crystal & symmetry & case & lab value & method & remark & result \\
\hline
beta-mercury sulfide & - & -1% uniaxial strain along [001] & - & optPBE-vdW & - & lowest optical-branch frequency at the BZ center (negative for an imaginary mode) 148.1 1/cm \\
orthorhombic TaW2MoSi8 (tantalum tungsten molybdenum silicide) & Pmmm, orthorhombic & - & - & DFT-LDA & - & density of states within about 0.4 eV of the Fermi energy 0.219 states/eV per atom \\
tetragonal PbCs2Cl2At2 & I4/mmm, tetragonal & -1% uniaxial strain along [110] & - & r2SCAN meta-GGA & without LO-TO splitting & maximum zone-center phonon frequency (no LO-TO splitting) 119 1/cm \\
orthorhombic ordered Sn0.6Si0.4 & Imm2, orthorhombic & - & - & SCAN & - & formation energy per atom 0.18 eV atom⁻¹ \\
Li3Tl & Fm-3m & at 3 GPa & - & HSE06 hybrid DFT & without LO-TO splitting & maximum zone-center phonon frequency (no LO-TO splitting) 384 1/cm \\
triclinic InNa2AsIBr5 & P1, triclinic & - & - & r2SCAN meta-GGA & - & hole effective mass (harmonic mean over directions) 0.341 m_e \\
Mg3HgO4 & C2/m & - & - & HSE06 hybrid DFT & - & calculated energy gap 2.34 eV \\
MgGeP2 & I-42d & - & - & r²SCAN+D3(BJ)-ATM & - & formation energy per atom -0.40 eV atom⁻¹ \\
monoclinic V-Pt-Ni compound VPt2Ni2 & C2/m, monoclinic & - & - & vdW-DF3-opt1 & - & V/N 12.8 Å³/atom \\
cubic Li-Hf-Cu compound LiHfCu4 & F-43m, cubic & - & - & PET-OMAD-S (machine-learned potential) & - & formation energy per atom -0.12 eV atom⁻¹ \\
Cu2InAlS4 & I-42m & -4.5% uniaxial strain along [001], other dimensions held & - & HSE06 hybrid DFT & - & lowest optical-branch frequency at the BZ center (negative for an imaginary mode) 70.19 1/cm \\
SnAs & P63/mmc & - & SnAs (Fm-3m): Debye temperature 235 K (calorimetric) & r2SCAN meta-GGA & - & second-order elastic constant C33 176.2 GPa; second-order elastic constant C44 47.31 GPa; VRH Poisson's ratio 0.231; longitudinal sound speed in the polycrystalline material 4.414 km/s; transverse sound velocity v_t of the polycrystalline aggregate 2.610 km/s; Debye temperature (elastic) 297.5 K \\